C6H8MnN8O4 (No. 58) by r²SCAN+rVV10 and HSE06 => strongest infrared line 1627 cm-1, strongest infrared line's intensity 2464 km/mol, total infrared intensity 8060 km/mol, highest polar longitudinal frequency 3459 cm-1
SmZrF7 (P21/c), at 300 K by r²SCAN => lattice thermal conductivity 1.7 W/(m K), isotopically pure lattice thermal conductivity 1.7 W/(m K), lattice thermal conductivity in 100 nm grains 1.5 W/(m K), lattice thermal diffusivity 0.78 mm²/s, isochoric heat capacity 2.24 MJ/(m³ K), heat capacity weighted anharmonic linewidth percent of frequency 4.3
CaAl2Si2O8 (P-3c1) by r²SCAN => strongest infrared line 895 cm-1, strongest infrared line's intensity 2917 km/mol, total infrared intensity 8871 km/mol, highest polar longitudinal frequency 1275 cm-1
GaTe (No. 160) by r²SCAN+rVV10 => vibrational free energy (50 K) 24 meV/atom, vibrational free energy (100 K) 18 meV/atom, vibrational free energy (200 K) -7 meV/atom, vibrational free energy (298 K) -44 meV/atom, vibrational free energy (600 K) -199 meV/atom, vibrational free energy (1000 K) -465 meV/atom
sillenite-type Bi12SiO20 by r²SCAN (remark: without LO-TO splitting) => top optical phonon 863 cm⁻¹ [experiment: highest zone-centre phonon = 827 cm⁻¹ (single crystal, low-temperature Raman scattering)]
Sc3IrO6 (No. 148), T = 600 K by r²SCAN => frequency below which heat is carried (50%) 73 cm-1, frequency below which heat is carried (90%) 228 cm-1
SrCu3O4 (No. 65), T = 600 K by r²SCAN => median speed (heat carriers along the worst direction) 1.9 km/s, median lifetime (heat carriers along the worst direction) 4.1 ps
Zn2Ga2O5 (No. 160), electrons in the conduction band by r²SCAN + spin-orbit coupling => highest power factor over relaxation time (300 K) 2.0 ×10¹⁰ W/(m K² s), highest power factor over relaxation time (600 K) 5.4 ×10¹⁰ W/(m K² s), highest power factor over relaxation time (900 K) 9.8 ×10¹⁰ W/(m K² s)